DFT results

Calculations on Cs<sub>6</sub>OCl<sub>4</sub> (R-3c) ((0001) biaxial strain, ε = -2%) with HSE06 yield a computed band gap of 3.17 eV.

With PBE+D3(BJ), we obtain for ordered Al<sub>0.5</sub>Ga<sub>1.5</sub>O<sub>3</sub> (Cm) a computed band gap of 2.73 eV. Measurements on Al0.5Ga1.5O3 (alloy, monoclinic beta, C2/m) find a band gap of 5.15 eV (film, XPS energy loss onset).

Calculations on dihafnium nitride (P4<sub>2</sub>/mnm) ((110) biaxial strain, ε = +1.2%) with PBE yield a computed band gap of 0.00 eV.

With HSE06, we obtain for a two-dimensional crystal of Bi<sub>3</sub>SbTe<sub>6</sub> (-2.4% in-plane biaxial strain) (remark: doubtful: the step to a band edge, which was taken from another method's bands, may not hold here) a computed band gap of 1.42 eV.

Calculations on Sc<sub>2</sub>Ge<sub>2</sub>Te<sub>5</sub> (P-3m1) with GW (G0W0@PBE) yield a computed band gap of 1.03 eV.

Calculations on δ-titanium(III) nitride (under an applied pressure of 3 GPa) with PBE yield a computed band gap of 0.00 eV. As measured, TiN (rock-salt (B1), Fm-3m) at ambient pressure has a band gap of 0 eV (a metal, no gap).

With PW91, we obtain for CdIBr (P4/nmm) (on the lattice of PbIBr) a computed band gap of 0.00 eV.

Calculations on Zr<sub>3</sub>Se<sub>4</sub>Te<sub>2</sub> (P-3m1) with PBE+D3(BJ) yield a computed band gap of 0.00 eV.

With HSE03, we obtain for TiGeO4 (Cmmm) a computed band gap of 2.53 eV.

With PW91, we obtain for TaNb<sub>2</sub>C<sub>3</sub> (Immm) (ε<sub>biax</sub> = +2% in the (001) plane, all other strains zero) a computed band gap of 0.00 eV.

With vdW-DF-cx, we obtain for HfTi<sub>2</sub>MoN<sub>4</sub> (P3m1) (under an applied pressure of 6 GPa) a computed band gap of 0.00 eV.

With HSE06@PBE, we obtain for SnSiO4 (Cmmm) (at 3 GPa) a computed band gap of 4.20 eV.

With mBJ, we obtain for Zn6Te5S (P31m) a computed band gap of 2.24 eV.

Calculations on InGa<sub>2</sub>Al<sub>3</sub>P<sub>6</sub> (Pm) with PBEsol+D3 yield a computed band gap of 1.40 eV.

Calculations on Gd2O2Se (P-3m1) with SCAN yield a computed band gap of 2.12 eV. In the lab, Gd2O2Se (P-3m1) shows an optical gap of 3.6 eV (roughly, at an unstated temperature, on a powder).

With GFN1-xTB (tight binding), we obtain for TiS2 (P-3m1) (-3% biaxial strain in the (0001) plane) (remark: doubtful: it relaxed to a cell whose proportions differ from the given one's by over 8%) a computed band gap of 0.00 eV. Experiment gives TiS2 (P-3m1) a band gap of 0.3 eV (give or take 0.1, an indirect gap, at an unstated temperature, by angle-resolved photoemission, on a nearly stoichiometric sample).

Calculations on alpha-divanadium pentoxide (ε<sub>biax</sub> = +3% in the (100) plane, all other strains zero) with r2SCAN yield a computed band gap of 2.14 eV. Experimentally, unstrained V2O5 (Pmmn) has an optical gap of 2.31 eV (powder, diffuse reflectance).

With r2SCAN+rVV10, we obtain for Bi2FeAlO6 (Pmm2) (+2% biaxial strain in the (001) plane, other dimensions held) (remark: not the ground state) a computed band gap of 1.72 eV.

Calculations on tetragonal NbRu (uniaxially strained by +1% along [110], zero transverse strain) with PBE yield a computed band gap of 0.00 eV.

With optB86b-vdW, we obtain for IrPd2NiGe4 (Pm) a computed band gap of 0.00 eV.

With PBEsol, we obtain for NbW₃GeSi₇ (Imm2, No. 44) a computed band gap of 0.00 eV.

Calculations on NaI (Fm-3m) (at 4 GPa) with GW (G0W0@PBE) yield a computed band gap of 6.05 eV. In experiments on NaI (Fm-3m) at ambient pressure, the band gap is 5.9 eV.

With HSE06@PBE, we obtain for NaH<sub>6</sub>TeO<sub>6</sub>F (R3) (ε_[0001] = -2.4%, uniaxial) a computed band gap of 5.51 eV.

With LDA, we obtain for KSbO3 (R-3) (+6.75% shear strain between [0001] and [11-20]) a computed band gap of 2.43 eV.